Simulation summary

With DFT (PBEsol), we obtain for CdTiSO$_{6}$ (P312) a formation energy of -1.70 eV atom⁻¹.
With MS2, we obtain for Mg2PbGeP2As2 (C2) an electron effective mass m* of 0.12 mₑ.
With HSE06 hybrid DFT, we obtain for Sc2AlN3 (I4/mmm) (at 3 GPa) an average volume per atom of 10.3 Å³ per atom.
With DFT-LDA, we obtain for HfZr2Au (P4/mmm) an electronic density of states near the Fermi level (within about 0.2 eV) of 0.725 states/eV per atom and an average Fermi velocity of 2.848 10⁵ m/s.
With r2SCAN meta-GGA, we obtain for K$_{2}$BeGeTe$_{4}$ (I$\bar{4}$) ((001) in-plane biaxial strain of +3%, no out-of-plane cell relaxation) (remark: without LO-TO splitting) an ω$_{max}$(Γ) of 399 cm⁻¹.
With r2SCAN meta-GGA, we obtain for MgYCu$_{2}$ (P6$_{3}$/mmc) a phonon-limited basal-plane resistivity at room temperature of 25.41 μΩ cm, a phonon contribution to the c-axis resistivity at room temperature of 26.25 μΩ cm, an electron-phonon coupling constant λ of 0.587 and an electron mean free path at room temperature of 4.459 nm.
Calculations on AgCoB (P4/nmm) with DFT (PBEsol) yield a formation energy of 0.03 eV atom⁻¹.
With AM05, we obtain for body-centered cubic Mo ([001] axis strained uniaxially by +3%) an average volume per atom of 15.5 Å³ per atom. Experimentally, unstrained Mo (Im-3m) has a volume of 15.59 Å³/atom (diffraction).
Calculations on CaMgPH (R$\bar{3}$m) with HSE03 (remark: without LO-TO splitting) yield an ω$_{max}$(Γ) of 1168 cm⁻¹.
With DFT-LDA, we obtain for ordered Zr$_{2}$Sn$_{0.75}$Ge$_{0.25}$ (P422) (remark: doubtful: it includes the strain energy of another functional's geometry) a formation energy of -0.55 eV atom⁻¹.
With DFT-LDA, we obtain for CaO$_{2}$ (C2/c) (-1.5% (001) biaxial strain) an average volume per atom of 11.5 Å³ per atom.
With r2SCAN meta-GGA, we obtain for AsPO$_{4}$ (Cmcm) an electron effective mass m* of 1.26 mₑ.